Simulation summary

Bi [Im-3m], at 0.5 GPa by SCAN => V/N 30.0 Å^3/atom; vs expt.: Bi (R-3m) at ambient pressure: volume 34.99 Å³/atom (4 K, diffraction)
InGa$_{4}$PSb$_{4}$ [R3m], +1% biaxial strain in the (10-10) plane by GGA-PBEsol => calculated E$_{gap}$ 0.00 eV
GeSi$_{7}$ [Pmm2], +1.5% shear strain between [100] and [010] by GGA-PBEsol (remark: doubtful: the k-points may have missed a band edge, or a crossing of bands) => average electron effective mass 0.35 m₀
Ba$_{2}$ZrTiO$_{6}$ [Amm2], +2% biaxial strain in the (100) plane by GGA-PBE => lowest optical-branch frequency at the BZ center (negative for an imaginary mode) 72.27 cm⁻¹
Mg4S2SeTe [Cmmm] by PET-OMAD-S (machine-learned potential) => V/N 20.3 Å^3/atom
ZrTiC$_{2}$ [Pmmn] by optB88-vdW => density of electronic states g(E) within roughly 0.2 eV on either side of the Fermi level 0.149 states/eV per atom
MoW$_{2}$O$_{9}$ [Cmmm] by r²SCAN => calculated smallest valence-to-conduction band gap at the same k-point 1.333 eV
HfS$_{2}$, two-dimensional structure by GGA-PBEsol => ionization potential 6.31 eV